Within PET-OMAD-S (machine-learned potential), Y4Ga3BN8 (P3m1) is found to have an energy of formation of -0.83 eV per atom.
Within MACE-MPA-0 (machine-learned potential), FeK2Se2O6 (R-3m) is found to have a lowest optical phonon at the zone centre (negative if imaginary) of -38.76 cm⁻¹.
Within OFR2, TaMoSi (P-62m) is found to have a density of states within about 0.2 eV of the Fermi level of 0.344 states/eV per atom.
When C10H2CuF12O4 (P-1) is measured, a = 5.428, b = 5.849 Å (100 K, crystal structure analysis, on the paper's own axes). C10H2CuF12O4 (P-1) was studied in r²SCAN+D3(BJ) (remark: doubtful: two programs disagree under rVV10), where its lattice constant a equals 5.294 Å and its lattice constant b equals 5.762 Å.
ordered AlAs0.25Sb0.75 (Pmm2) was studied in PET-OMat-S+D3(BJ) (machine-learned potential), where its energy relative to the I-42m order equals 3.494 meV/atom.
Nb3ScC2P2 (P3m1) was studied in DFT (r2SCAN), where its energy of formation equals -1.00 eV per atom.
Within PET-OMat-S (machine-learned potential), WCo2Si2 (I4/mmm) is found to have an elastic constant C44 of 71.85 GPa, a Poisson's ratio (Hill average) of 0.330, a longitudinal speed of sound in a polycrystal of 5.873 km/s, a transverse speed of sound in a polycrystal of 2.961 km/s and an elastic Debye temperature of 427.2 K.
Within PET-OMat-S (machine-learned potential), Cr7Ge (Pm-3) is found to have a shear modulus (Hill average) of 102.2 GPa, a Young's modulus (Hill average) of 265.3 GPa, an elastic constant C11 of 386.8 GPa, an elastic constant C12 of 134.7 GPa, an elastic constant C44 of 88.80 GPa and a Poisson's ratio (Hill average) of 0.298.